Simulation summary

1. orthorhombic VRuGe (Ima2): PBE E_f -0.3 eV/atom
2. Fe4S3Te (P4mm): LDA (remark: doubtful: it includes the strain energy of another functional's geometry) E_f -0.5 eV/atom
3. trigonal Ti2Se (P-3m1): LDA E_f -0.7 eV/atom
4. orthorhombic GaAl2As3 (Imm2): PET-OMAD-S (machine-learned potential) E_f -0.4 eV/atom
5. trigonal NaAu3Se2 (P-3m1): PBE E_f -0.3 eV/atom
6. Pt2Pd2GeSi (Pmmm): LDA (remark: doubtful: it includes the strain energy of another functional's geometry) E_f -0.5 eV/atom
7. cubic Sr2ZnWO6 (Fm-3m): r2SCAN E_f -2.7 eV/atom
8. rhombohedral Lu2GaAlO6 (R3): PBE E_f -2.9 eV/atom
9. tetragonal Sc2CH2 (I-4m2): PBEsol E_f -0.2 eV/atom
10. monoclinic ordered Hf0.5Ti0.5Cl4 (P2): PBE+D3(BJ) E_f -1.8 eV/atom
11. trigonal Pb2ZnSe3 (P-3m1): LDA E_f -0.4 eV/atom
12. tetragonal CdHgSeTe (I-4m2): WC (remark: doubtful: it includes the strain energy of another functional's geometry) E_f -0.3 eV/atom
13. cubic CsRbTl2Cl6 (F-43m): LAK (remark: doubtful: it includes the strain energy of another functional's geometry) E_f -1.6 eV/atom
14. CdSnSbBi (R3m): PBE E_f 0.0 eV/atom
15. rhombohedral Sc2O3 (R-3c): rSCAN (remark: doubtful: it includes the strain energy of another functional's geometry) E_f -3.9 eV/atom [experimental value: Sc2O3 (Ia-3): formation enthalpy -1908 kJ/mol, or -3.956 eV/atom (298 K, Kubaschewski thermochemical tables)]
16. Mo2Pt3 (P-3m1): r2SCAN E_f 0.1 eV/atom
17. trigonal PdPt2 (P-3m1): r2SCAN (remark: doubtful: it includes the strain energy of another functional's geometry) E_f 0.0 eV/atom
18. monoclinic NiBrCl (Cc): LDA E_f -0.6 eV/atom
19. monoclinic Mg4TeSeS2 (Cm): PBEsol E_f -1.2 eV/atom
20. rhombohedral ScGaAl2O6 (R3): PBEsol E_f -2.9 eV/atom
21. cubic ordered InSb0.25As0.75 (P-43m): r2SCAN E_f -0.3 eV/atom
22. hexagonal Mn2AuNiSb2 (P-62m): PBE (remark: doubtful: it includes the strain energy of another functional's geometry) E_f 0.1 eV/atom
23. hexagonal RuIrGe (P6_3/mmc): PBEsol E_f 0.0 eV/atom
24. orthorhombic SnCN2H5Cl3 (Amm2): PBEsol E_f -0.6 eV/atom